## Ti2TaCu6Pt3 in #25
DFT-LDA results
volume per atom: 13.3 Å³/atom

## FeTaO4 in F222, -1.6% uniaxial strain along [100]
DFT (PBEsol) results
volume per atom: 12.2 Å³/atom

## In3AlSb2As2 in C2
MACE-MPA-0+D3(BJ) (machine-learned potential) results
volume per atom: 29.9 Å³/atom

## Cd3S2Se in #156, at 3 GPa
Stillinger-Weber (force field) results
volume per atom: 24.6 Å³/atom

## SnC (tin carbide) in #166
PET-OMAD-S (machine-learned potential) results
volume per atom: 16.4 Å³/atom

## ordered In0.5Al0.5Bi in #160
PBE+D3 results
volume per atom: 36.0 Å³/atom

## ordered W0.75Mo0.25S2 in #187, +2.25% biaxial strain in the (0001) plane
GFN1-xTB (tight binding) results
volume per atom: 17.8 Å³/atom

## Na4HgP2 in #166
r2SCAN meta-GGA results
volume per atom: 26.1 Å³/atom
experimental value: volume 26.32 Å³/atom (diffraction)